With HSE06 hybrid DFT, we obtain for tetragonal Sn5SSe3Te (space group I4mm, No. 107) (-1% uniaxial deformation along [001]) an atomic volume of 27.8 Å³ per atom.
With HSE06+D3(BJ), we obtain for monoclinic C18H10O2 (space group P2_1/c, No. 14) an atomic volume of 10.0 Å³ per atom.
Calculations on monoclinic Ba2BiTaO6 (+2% uniaxial deformation along [100]) with GGA-PBEsol yield an atomic volume of 15.7 Å³ per atom.
Calculations on rhombohedral ZrTiSnS6 (space group R-3, No. 148) (R-3-ordered, unlike-pair fraction 100%) with r2SCAN+D3(BJ) yield an atomic volume of 21.8 Å³ per atom.
Calculations on GaBN2 (space group P-6m2) (at 1 GPa) with PET-MAD-S 1.6+D3(BJ) (machine-learned potential) yield an atomic volume of 12.2 Å³ per atom.
With PET-OMat-S (machine-learned potential), we obtain for orthorhombic Ga4AlInN6 (space group Cmmm, No. 65) (+1.6% uniaxial deformation along [001]) an atomic volume of 10.3 Å³ per atom.
With MACE-MPA-0 (machine-learned potential), we obtain for monoclinic CaNaAuGeS4 (space group C2, No. 5) (biaxial ε∥ = -3%, (010) plane) an atomic volume of 23.5 Å³ per atom.
With MACE-MPA-0+D3(BJ) (machine-learned potential), we obtain for rhombohedral In6AlP5Sb2 (space group R3m, No. 160) (biaxial ε∥ = -2.4%, (0001) plane) an atomic volume of 26.5 Å³ per atom.
Calculations on rhombohedral Y4HfZr3O14 (space group R-3m, No. 166) with r2SCAN meta-GGA yield an atomic volume of 13.1 Å³ per atom.
Experimentally, LaMnSi2 (Cmcm) has a volume of 18.86 Å³/atom (293 K, diffraction). Calculations on orthorhombic LaMnSi2 (space group Cmcm, No. 63) with HSE06 hybrid DFT (remark: doubtful) yield an atomic volume of 20.1 Å³ per atom.
With PET-OMat-S (machine-learned potential), we obtain for rhombohedral Sc3VRu4 (space group R-3m, No. 166) an atomic volume of 15.7 Å³ per atom.
With HSE06 hybrid DFT, we obtain for tetragonal Cd2Zn2SeTe3 (space group P-4m2, No. 115) an atomic volume of 30.4 Å³ per atom.
With EAM (force field), we obtain for rhombohedral CoPtNi5 (space group R3m, No. 160) an atomic volume of 11.5 Å³ per atom.
In the lab, unstrained Ba2UP2O10 (C2/m) shows a volume of 15.35 Å³/atom (293 K, diffraction). Calculations on monoclinic Ba2UP2O10 (space group C2/m, No. 12) (biaxial ε∥ = +0.75%, (100) plane) with GGA-PBEsol yield an atomic volume of 15.6 Å³ per atom.
Calculations on Co2NiAl5 (space group R-3m) with GGA-PBEsol yield an atomic volume of 13.5 Å³ per atom.
In experiments on unstrained LaSO (Cmce), the volume is 19.43 Å³/atom (diffraction). Calculations on LaSO (space group Cmce) (-1.2% biaxial strain in the (010) plane) with SCAN yield an atomic volume of 19.1 Å³ per atom.
Calculations on triclinic Mn3Fe6Ni4Pd2 (space group P-1, No. 2) with PET-OMat-S (machine-learned potential) yield an atomic volume of 11.6 Å³ per atom.
Calculations on MgPb3Sn2Te6 (space group P3m1) with r2SCAN meta-GGA yield an atomic volume of 32.6 Å³ per atom.
Measurements on TiTe (P63/mmc) find a volume of 20.34 Å³/atom (diffraction). Calculations on NiAs-type titanium(II) telluride (space group P6_3/mmc, No. 194) with BEEF-vdW yield an atomic volume of 21.5 Å³ per atom.
With r2SCAN meta-GGA, we obtain for tetragonal barium tungsten oxide (-1.2% uniaxial deformation along [001]) an atomic volume of 16.8 Å³ per atom.
With rVV10, we obtain for orthorhombic PbH3Cl (space group Cmc2_1, No. 36) an atomic volume of 17.1 Å³ per atom.
With HSEsol+SOC, we obtain for Ba2Pt3AgSn4 (space group P-4m2) an atomic volume of 23.8 Å³ per atom.
With PET-MAD-S 1.6 (machine-learned potential), we obtain for SnSi5C3Ge3 (space group P3m1) an atomic volume of 15.4 Å³ per atom.
With PET-OMAD-S (machine-learned potential), we obtain for tetragonal V5Se4 (space group I4/m, No. 87) (+3% uniaxial deformation along [100]) an atomic volume of 15.5 Å³ per atom.